At the HSE06 level, CsAlC2O6 (R-3) shows a theoretical band-gap energy of 6.37 eV.
At the HSE06 level, InGa2Al2As5 (R3m) shows a theoretical band-gap energy of 1.24 eV.
According to HSE06, MgZnCd2Te4 (Amm2) has a theoretical band-gap energy of 1.90 eV.
At the WC level, Ti2Fe3P2 (R3m) shows a theoretical band-gap energy of 0.86 eV.
According to HISS, Ta3Ti2 (I4/mmm) has a theoretical band-gap energy of 0.00 eV.
According to LDA, PtSiS3 (C2/m) has a theoretical band-gap energy of 1.37 eV.
According to r²SCAN, LaAgCdP2 (P3m1) (on the lattice of LaAgCdAs2) has a theoretical band-gap energy of 1.06 eV.
At the HSE06 level, TaGe2 (I4/mmm) (keeping the MoGe2 lattice) shows a theoretical band-gap energy of 0.00 eV. Measurements on unstrained TaGe2 (C40, P6222) find a band gap of 0 eV (a metal, no gap).
According to HSE06, GeSi6C (P3m1) (+1% biaxial strain in the (0001) plane) has a theoretical band-gap energy of 0.00 eV.
At the HSE06 level, In2Al2SbAs3 (P-4m2) (+1.5% uniaxial strain along [001], other dimensions held) shows a theoretical band-gap energy of 0.90 eV.
At the HSE06 level, CsNa2Bi (Pmmn) (uniaxial ε_[010] = -1.5%, ε⊥ = 0) shows a theoretical band-gap energy of 0.41 eV.
At the r²SCAN level, Ca4Sn2Se5S (C2) shows a theoretical band-gap energy of 1.49 eV.
According to TASK, NbRhPb (F-43m) has a theoretical band-gap energy of 1.16 eV.
At the LDA (VWN) level, LaTlSSe (P-6m2) shows a theoretical band-gap energy of 1.61 eV.
At the HSE06 level, Mg2NbN3 (C2/c) shows a theoretical band-gap energy of 2.32 eV.
According to GFN1-xTB (tight binding), 2H-WS2 (P63/mmc) (+3% uniaxial strain along [11-20], other dimensions held) (remark: doubtful: it relaxed to a cell whose proportions differ from the given one's by over 8%) has a theoretical band-gap energy of 1.53 eV. In experiments on unstrained WS2 (P63/mmc), the band gap is 1.3 eV (approximate).
According to HSE03, CaGa2O4 (Fd-3m) has a theoretical band-gap energy of 4.29 eV.
At the HSE12s level, Cu2CdGeSSe3 (Cm) (under 1 GPa pressure) shows a theoretical band-gap energy of 1.29 eV.
According to HSE06, Ru4PdSi5 (P4/mmm) has a theoretical band-gap energy of 0.00 eV.
According to LAK, TaNb3AsBi3 (Pmm2) has a theoretical band-gap energy of 0.00 eV.
At the HSE06 level, ZnCN2 (C2/m) shows a theoretical band-gap energy of 3.42 eV. As measured, ZnCN2 (I-42d) has a band gap of 4.32 eV (indirect gap).
According to rSCAN, ZrWMo2 (Fm-3m) has a theoretical band-gap energy of 0.00 eV.
At the evGW0@r²SCAN level, Sr4Se2BrCl3 (Cm) shows a theoretical band-gap energy of 5.63 eV.
According to HSE06, MgLaAg2 (R-3m) has a theoretical band-gap energy of 0.00 eV.